DFT results

* β-tin (space group No. 141), mu star: 0.09: Allen and Dynes's formula in PBEsol superconducting temperature by Allen and Dynes's formula 4.4 K [lab value: superconducting temperature 3.72 K]